Calculated properties

Crystal & Space group & System & Functional & Remark & Result & observed \\
\hline
tetragonal CaAuCd3 & I4mm, #107 & - & WC & doubtful: it includes the strain energy of another functional's geometry & ΔH_f -0.4 eV per atom & - \\
tetragonal TaZnAl2 & I4/mmm, #139 & - & WC & - & C13 66.35 GPa; C33 265.6 GPa; C44 102.4 GPa; Poisson's ratio ν_H in the Hill approximation 0.226; longitudinal wave speed c_L in a polycrystal 5.693 km s⁻¹; polycrystalline shear wave velocity 3.386 km s⁻¹ & - \\
rhombohedral FeAu & R-3m, #166 & - & DFT (LDA) & - & DOS within ~0.2 eV of E_F 0.946 states/eV per atom; electron spin polarization in an energy window around E_F -68.34 %; highest spin moment of any atom 2.865 μB & FeAu (P4/mmm): ordered moment = 2.5 μB (film, for Fe) \\
monoclinic Sr3Ca3HfO8 & C2/m, #12 & -1% strain applied along the [001] axis & DFT (PBEsol) & - & E(ε) − E(0) 0.839 meV atom⁻¹; uniaxial tensile stress (negative in compression) -1.555 GPa & - \\